BAlN2 (space group Cm) by PET-OMat-S+D3(BJ) (machine-learned potential) => volume 8.1 Å³ per atom
hexagonal VC (space group P6₃/mmc), NiAs-type before relaxation by LDA => volume 8.9 Å³ per atom; vs lab value: VC (Fm-3m): volume = 9.14 Å³/atom (diffraction)
orthorhombic TiGeO₄ (space group Cmmm), constrained to the HfGeO₄ lattice by HSE03 => theoretical smallest direct gap 2.269 eV
trigonal Sr₃Hf₂SnO₉ (space group P3̄m1), (0001) in-plane biaxial strain of +1.6%, no out-of-plane cell relaxation by WC => hole mass (harmonic mean over directions) 1.196 m_e
L10 NiPd (space group P4/mmm), under +2.4% shear between [100] and [001] by PBE => density of states within about 0.2 eV of the Fermi level 1.669 states/eV per atom, mean Fermi velocity 2.711 10⁵ m/s, spin polarisation near the Fermi level -76.92 %, largest spin moment on one atom 0.773 μB, energy relative to the unstrained cell 2.542 meV/atom, shear stress 2.523 GPa
triclinic Si₂As₃PO₁₄ (space group P1) by PBEsol => longest distance from Si to its first shell of neighbours 1.823 Å
orthorhombic TiWNb₅Ru₇ (space group Amm2) by r2SCAN => density of states within about 0.4 eV of the Fermi level 0.832 states/eV per atom
TiAs (space group Fm-3m), -4.5% biaxial strain in the (001) plane by PET-OMat-S (machine-learned potential) (remark: without LO-TO splitting) => highest zone-center phonon 337 cm⁻¹
HfO2 (space group Pca21) by HSE06 => theoretical smallest direct gap 6.317 eV; vs lab value: HfO2 (phase not stated): smallest direct gap = 5.9 eV
trigonal Y₂MgSe₄ (space group P3m1), P = 1.5 GPa by HSE06 => theoretical band gap 1.00 eV
tetragonal HgCdSeTe (space group I4̄m2) by r2SCAN => energy relative to the Pmm2 order -1.451 meV/atom
orthorhombic BaSrRu₂O₆ (space group Imm2), -1.6% (001) biaxial strain by PBE => lattice constant a 5.572 Å, lattice constant b 7.869 Å, lattice constant c 5.782 Å, density 6.853 g/cm³, mean distance to the nearest neighbour 2.119 Å, shortest distance from Sr to its first shell of neighbours 2.553 Å
rhombohedral YLuSe₂F₂ (space group R3̄m) by PBE (remark: without LO-TO splitting) => highest zone-center phonon 414 cm⁻¹
Bi₃SbTe₆, two-dimensional structure, -1.5% in-plane biaxial strain by PBE+D3(BJ) => hole mass (harmonic mean over directions) 0.285 m_e, energy relative to the unstrained cell 3.864 meV/atom, mean in-plane stress, positive in tension -1.283 N/m
cubic PtCu₃ (space group Pm3̄m) by r2SCAN (remark: doubtful) => mean Fermi velocity 6.478 10⁵ m/s
tetragonal Zn₂SSe (space group P4̄m2), -1.5% (100) biaxial strain by PBEsol (remark: without LO-TO splitting) => highest zone-center phonon 297 cm⁻¹